Calculated properties

Within r2SCAN+U, CuCrO$_{2}$ in C2/m, monoclinic is found to have a K$_{0}$ of 173 GPa. As measured, CuCrO2 (3-layer polytype, R-3m) has a bulk modulus of 156 GPa (powder, synchrotron XRD in diamond anvil cell).
Y$_{3}$Mg$_{3}$ZnAl$_{2}$ in P$\bar{6}$2m, hexagonal was studied in r²SCAN, where its K$_{0}$ equals 59 GPa.
Cu$_{2}$Mn(PO$_{4}$)$_{2}$ in P1, triclinic was studied in r2SCAN+U, where its K$_{0}$ equals 85 GPa.
Cu$_{2}$TaSe$_{4}$ in P$\bar{4}$2m, tetragonal was studied in r2SCAN+rVV10, where its K$_{0}$ equals 26 GPa.
Within r²SCAN, Hf$_{2}$N$_{2}$S in P$\bar{3}$m1, trigonal is found to have a K$_{0}$ of 178 GPa.
hexagonal Sm$_{2}$O$_{3}$ in P$\bar{3}$m1, trigonal was studied in r²SCAN, where its K$_{0}$ equals 144 GPa. In experiments on Sm2O3 (C2/m), the bulk modulus is 153 GPa (powder, pressure-volume equation of state).
HfZnGe in I4/mmm was studied in r²SCAN, where its K$_{0}$ equals 123 GPa.
Ti$_{4}$IrCu in P4/mmm, tetragonal was studied in r²SCAN, where its K$_{0}$ equals 158 GPa.